Calculated properties

| Compound | Symmetry | System | Method | Remark | Cell volume per atom [A^3/atom] | expt. |
|---|---|---|---|---|---|---|
| AlB2-type vanadium diboride | - | - | LDA | - | 7.5 | volume = 7.93 Å³/atom (295 K, diffraction) |
| Be2MgN2 | P-3m1 | - | vdW-DF2 | - | 7.9 | volume = 7.70 Å³/atom (diffraction) |
| YAgZn | P-6m2 | - | r2SCAN | - | 21.1 | - |
| Au4Ba2GaIn2Zn | C222 | - | BEEF-vdW | - | 26.5 | - |
| CdInPS | R3m | -2.4% uniaxial strain along [0001] | PET-OMAD-S (machine-learned potential) | - | 24.8 | - |
| Cu4In3O8Y | R-3m | - | PET-OMAD-S (machine-learned potential) | - | 14.0 | - |
| CaHfO3 (calcium hafnate) | R-3 | - | r2SCAN | - | 13.5 | - |
| Rb2MnBr4 | I4/mmm | - | PBEsol | not the ground state | 33.3 | - |